Calculated properties

## Ti4N3 (R-3m)
SOGGA results
mean atomic volume: 10 Å³ per atom

## CdAl4P4Te (R3m)
GGA-PBEsol results
mean atomic volume: 23 Å³ per atom

## ordered Mg0.75Zn0.25Se (P-43m)
PET-OMat-S (machine-learned potential) results
mean atomic volume: 26 Å³ per atom

## PbSnSeTe (Pmn2_1)
optB88-vdW results
mean atomic volume: 34 Å³ per atom

## ScCu4Al (F-43m)
r²SCAN results
mean atomic volume: 14 Å³ per atom

## ScYRb2S4 (P2/m)
r²SCAN results
mean atomic volume: 26 Å³ per atom

## RhMnTiGe (F-43m)
LAK results
mean atomic volume: 14 Å³ per atom

## Ti2TaSiC4 (P3m1)
AM05 results
mean atomic volume: 12 Å³ per atom

## SnPb5S2Te4 (Pm), -2.4% biaxial strain in the (100) plane
r2SCAN+rVV10 results
mean atomic volume: 30 Å³ per atom

## Ga2Cu6N (Fm-3m)
HSE12s results
mean atomic volume: 13 Å³ per atom

## perovskite barium stannate
r²SCAN results
mean atomic volume: 14 Å³ per atom
experiment: volume = 13.87 Å³/atom (diffraction)

## PdHfBa2O6 (Fm-3m)
r²SCAN results
mean atomic volume: 14 Å³ per atom

## GaPd (Pm-3m)
HSE results
mean atomic volume: 15 Å³ per atom
experiment: GaPd (P213): volume = 14.68 Å³/atom (295 K, diffraction)

## SnZr2S2Se4 (P3m1)
r2SCAN+D3(BJ)-ATM results
mean atomic volume: 25 Å³ per atom

## TiLuGe4 (Amm2)
r2SCAN+SOC results
mean atomic volume: 18 Å³ per atom

## CuO (F-43m), +1.2% uniaxial strain along [110]
LDA results
mean atomic volume: 11 Å³ per atom
experiment: unstrained CuO (C2/c): volume = 10.13 Å³/atom (diffraction)

## L21 Mn2VSi, at 7.5 GPa
r²SCAN results
mean atomic volume: 11 Å³ per atom

## MgP2 (Pna2_1)
PET-OMAD-S (machine-learned potential) results
mean atomic volume: 23 Å³ per atom

## La3As2P (P-3m1)
GGA-PBEsol results
mean atomic volume: 28 Å³ per atom

## Bi2OSe2 (Cmc21)
vdW-DF2 results
mean atomic volume: 28 Å³ per atom

## TaIn2AsO8 (Cmmm)
r²SCAN results
mean atomic volume: 12 Å³ per atom

## AlPtV (F-43m)
HSE12 results
mean atomic volume: 16 Å³ per atom

## In4AsPSb2 (I-4), +1% uniaxial strain along [001]
MACE-MPA-0+D3(BJ) (machine-learned potential) results
mean atomic volume: 31 Å³ per atom

## TlKTeSe4 (Cm), +1.6% biaxial strain in the (001) plane
PET-OMat-S (machine-learned potential) results
mean atomic volume: 32 Å³ per atom

## Bi2FeBa3O9 (P-3m1), at 6 GPa
PET-OMat-S (machine-learned potential) results
mean atomic volume: 15 Å³ per atom

## CuBiOTe (P4/nmm), -1.5% uniaxial strain along [100]
PET-MAD-S 1.6 (machine-learned potential) results
mean atomic volume: 20 Å³ per atom

## GaHg2CuSe3S (Cm)
HISS+SOC results
mean atomic volume: 24 Å³ per atom

## AlAu2Cd (P4/mmm)
MACE-MPA-0 (machine-learned potential) results
remark: doubtful: it relaxed to a cell whose proportions differ from the given one's by over 8%
mean atomic volume: 18 Å³ per atom

## Li2ZrI6 (R-3)
PET-OMAD-S+D3(BJ) (machine-learned potential) results
mean atomic volume: 30 Å³ per atom

## Au2SiSe3 (Cc)
OFR2 results
mean atomic volume: 24 Å³ per atom

## ordered Mg0.5Zn0.5O (P4/mmm), +0.5% uniaxial strain along [110]
PBEsol+D3(BJ) results
mean atomic volume: 9 Å³ per atom

## CrAs2 (C2/m), +1.5% uniaxial strain along [001]
GGA-PBEsol results
mean atomic volume: 15 Å³ per atom